DFT results

zinc-blende GaN (space group F-43m), -1.2% biaxial strain in the (110) plane
functional: GW (G0W0 from PBE)
calculated electronic band gap: 2.98 eV
experiment: unstrained GaN (zincblende, F-43m): band gap = 3.3 eV (extrapolated to 0 K)

trigonal InSc2N3 (space group P3m1)
functional: PBE
calculated electronic band gap: 1.63 eV

Ge3Sb2S3Te3 (space group Cm), +1.5% biaxial strain in the (100) plane
functional: r²SCAN
calculated electronic band gap: 0.45 eV

cubic SnZn3Zr4O12 (space group Im-3)
functional: mBJ
calculated electronic band gap: 3.87 eV

monoclinic ordered Sc0.5Al0.5N (space group P2/m)
functional: r²SCAN
calculated electronic band gap: 1.07 eV

hexagonal Co4NiGe (space group P-6m2), at 2.5 GPa
functional: PBEsol
calculated electronic band gap: 0.00 eV

monoclinic SnPtS4 (space group P2/m)
functional: HSE06
calculated electronic band gap: 1.31 eV

orthorhombic InVO4 (space group Cmmm)
functional: PBEsol0
calculated electronic band gap: 2.73 eV

Rb2Ge2Br3I3 (space group Pmmm), at 1.5 GPa
functional: PBE
remark: doubtful: the gap is so narrow that the bands may be crossed or inverted
calculated electronic band gap: 0.12 eV

trigonal TaW2SnSe3S5 (space group P3m1), +1.6% biaxial strain in the (0001) plane
functional: vdW-DF-cx
calculated electronic band gap: 0.00 eV

monoclinic Cs2BiAsO4 (space group C2)
functional: HSE06
calculated electronic band gap: 3.36 eV

orthorhombic HgInGaSe4 (space group Aem2)
functional: PBEsol
calculated electronic band gap: 0.23 eV

hexagonal HfHgGa (space group P-6m2)
functional: AM05
calculated electronic band gap: 0.00 eV

monoclinic ordered Ge0.5Si0.5O2 (space group C2), C2 order with 75% unlike pairs
functional: HSE06
calculated electronic band gap: 6.08 eV

trigonal ordered GaTe0.5Se0.5 (space group P3m1), -0.8% biaxial strain in the (0001) plane
functional: HSE06@PBE
calculated electronic band gap: 1.15 eV
experiment: GaTe0.5Se0.5 (alloy, monoclinic, C2/m): band gap = 1.8 eV (nanostructure, photoluminescence)

rhombohedral Bi3AsSe3 (space group R3m)
functional: PBE0@PBE
calculated electronic band gap: 2.21 eV